With LDA, we obtain for SnSSe in C2/m, no. 12 (uniaxial strain ∥ [010]: -1%) a volume of 23.3 Å³/atom.

Calculations on In3Ga2AlN6 in Cm, no. 8 with PBE yield a volume of 13.6 Å³/atom.

With PBE+U, we obtain for LiFeTaO4 in P4122 a volume of 11.7 Å³/atom.

Calculations on CuSe in P4_2/mmc, no. 131 with MACE-MPA-0 (machine-learned potential) yield a volume of 21.2 Å³/atom. Experiment gives CuSe (P63/mmc) a volume of 19.31 Å³/atom (diffraction).